Computed values

tetragonal ordered CsSnCl$_{1.5}$Br$_{1.5}$ in P4mm | DFT-PBEsol | volume: 36 Å³ per atom
Ti2IrNiSi2 in P21/m, -0.75% uniaxial strain along [001] | PET-OMat-S (machine-learned potential) | volume: 14 Å³ per atom
B2 TiRu in Pm-3m, at 2.5 GPa | DFT (r2SCAN) | volume: 14 Å³ per atom [experimental value: TiRu (Pm-3m) at ambient pressure: volume 14.42 Å³/atom (diffraction)]
trigonal Y$_{2}$InN$_{3}$ in P$\bar{3}$m1, under uniaxial strain of +2% in the [0001] direction | PET-OMAD-S (machine-learned potential) | volume: 14 Å³ per atom